Calculated properties

[HSE06] Ca2RhPdGa [Imm2]: mean atomic volume = 21 Å³ per atom
[PBEsol+D3] Al2PSb [P3m1], at 4 GPa: mean atomic volume = 23 Å³ per atom
[LAK] GaNbO4 [I-4m2]: mean atomic volume = 13 Å³ per atom [expt.: GaNbO4 (C2): volume 12.59 Å³/atom (diffraction)]
[PBEsol] CdSSe2TeZn3 [P1], -0.8% uniaxial strain along [001]: mean atomic volume = 24 Å³ per atom
[PBEsol] NbIrCo [P63/mmc], +2.4% uniaxial strain along [11-20]: mean atomic volume = 14 Å³ per atom
[GAM] NbRh2 [Cmmm]: mean atomic volume = 15 Å³ per atom
[PBEsol] As2LuO8Sc [I-4m2]: mean atomic volume = 12 Å³ per atom
[MACE-MPA-0 (machine-learned potential)] MgIn4GaO8 [R3m]: mean atomic volume = 13 Å³ per atom
[PBEsol] Cd2Hg3Te8Zn3 [P3m1]: mean atomic volume = 32 Å³ per atom
[r2SCAN] CuO3Sn [Pnma]: mean atomic volume = 11 Å³ per atom
[r²SCAN+SOC] AuAg [P-3m1]: mean atomic volume = 17 Å³ per atom
[PET-MAD-S 1.6 (machine-learned potential)] CGe2Si2Sn3 [Amm2]: mean atomic volume = 23 Å³ per atom
[PBEsol] Al4Ga3P6Sb [R3m]: mean atomic volume = 21 Å³ per atom
[r2SCAN] AlB2N4Sc [Pm]: mean atomic volume = 9 Å³ per atom
[PBEsol] BiO2Y2 [I4/mmm]: mean atomic volume = 20 Å³ per atom
[r²SCAN+rVV10] NiPd5V2 [I4/mmm] (remark: doubtful): mean atomic volume = 14 Å³ per atom
[LDA] Al4As3GaP2 [I-4m2]: mean atomic volume = 21 Å³ per atom
[HSE06] CoLa [R-3m]: mean atomic volume = 25 Å³ per atom
[optB86b-vdW] GeOSc [P4/nmm]: mean atomic volume = 14 Å³ per atom
[PET-OMat-S (machine-learned potential)] CrRu4Ta3 [Im-3m]: mean atomic volume = 15 Å³ per atom
[AM05] CNNb4 [Cmmm]: mean atomic volume = 14 Å³ per atom
[HSE06] Fr2Mn2BrCl5 [Amm2], +0.8% uniaxial strain along [100] (remark: not the ground state): mean atomic volume = 32 Å³ per atom
[PBEsol] Li3LuSc2Te6 [P-31m]: mean atomic volume = 25 Å³ per atom
[TPSSh] BrCl2I3In2Mg2 [Fmmm]: mean atomic volume = 32 Å³ per atom
[PET-OMat-S (machine-learned potential)] CaCo2Pb2Sc [P-3m1]: mean atomic volume = 21 Å³ per atom
[r2SCAN] AuCuGeSe4Zn [I-4]: mean atomic volume = 23 Å³ per atom
[r2SCAN] Al2GaP3 [P3m1], -1.6% uniaxial strain along [0001]: mean atomic volume = 20 Å³ per atom
[PET-OMat-S (machine-learned potential)] Cu2LiP2 [I4/mmm]: mean atomic volume = 14 Å³ per atom [expt.: volume 14.43 Å³/atom (diffraction)]
[GFN1-xTB (tight binding)] B5N4P [Imm2]: mean atomic volume = 7 Å³ per atom
[PBEsol] Cd2S3TeZn2 [P3m1]: mean atomic volume = 24 Å³ per atom
[PBEsol] 4H-SZn, at 7.5 GPa: mean atomic volume = 18 Å³ per atom [expt.: SZn (4-layer polytype, P63mc) at ambient pressure: volume 19.81 Å³/atom (diffraction)]
[rVV10] BiIn2LaTe6 [Cm]: mean atomic volume = 36 Å³ per atom